First-principles data

ordered CoGe0.4Si0.6 (C2/m)
functional: r2SCAN
remark: doubtful: it relaxed to a cell whose proportions differ from the given one's by over 8%
magnetization M: 0.46 Bohr magnetons per atom

NbVO5 (Cm), -1.2% biaxial strain in the (010) plane
functional: MACE-MPA-0 (machine-learned potential)
strain energy Es: 2.437 meV atom⁻¹
mean in-plane stress σ∥ (positive = tensile): -2.438 GPa

PtHf3Si4 (Pm), in the unit cell of Ti3PtSi4
functional: vdW-DF
density of states within about 0.2 eV of the Fermi energy: 0.396 states/eV per atom

ordered SnCd0.5Zn0.5O2 (P4/mmm)
functional: r2SCAN
density of states within about 0.2 eV of the Fermi energy: 0.154 states/eV per atom

GaIn2Sb3 (P3m1), +2% biaxial strain parallel to (0001)
functional: MACE-MPA-0 (machine-learned potential)
mean atomic volume: 35.0 A^3/atom

Al3PAsSb (Cm)
functional: PBE
mean atomic volume: 24.8 A^3/atom

zincblende GaN, 4.5 GPa
functional: LAK
remark: without LO-TO splitting
highest optical phonon frequency at Γ: 570 cm⁻¹
experimental value: GaN (F-43m) at ambient pressure: highest zone-centre phonon 552 cm⁻¹

AsNbSe2Te2 (P-6m2)
functional: PBE+D3(BJ)
mean atomic volume: 23.5 A^3/atom

GeS (Cmcm), in the unit cell of SnS
functional: HSE06@PBE
theoretical band gap: 1.83 eV
experimental value: unstrained GeS (orthorhombic layered, Pnma): band gap 1.69 eV (80 K, optical absorption)

Sr2TiMnO6 (P4/mmm)
functional: PBEsol
remark: not the ground state
largest on-site spin moment: 2.693 μ_B

Fe3NiB2 (Fmm2)
functional: AM05
remark: doubtful: it includes the strain energy of another functional's geometry
formation energy per atom: -0.37 eV atom⁻¹

AlIn3N3Sb (Pm)
functional: PBEsol
formation energy per atom: -0.17 eV atom⁻¹

ZrSe2 (Fm-3m)
functional: MACE-MPA-0 (machine-learned potential)
relative total energy (P42/nmc phase taken as zero): 11.14 meV atom⁻¹

ZnCd2N2 (I4/mmm)
functional: r²SCAN+rVV10
theoretical band gap: 0.00 eV

Ge3Si3N8 (Pm), -2.25% uniaxial strain along [010], other dimensions held
functional: LDA
remark: doubtful
direction-averaged hole mass mh (harmonic mean): 5.385 m0

Ta2WCN2 (Amm2), +0.8% biaxial strain in the (100) plane
functional: PET-MAD-S 1.6 (machine-learned potential)
strain energy Es: 2.735 meV atom⁻¹
mean in-plane stress σ∥ (positive = tensile): 4.881 GPa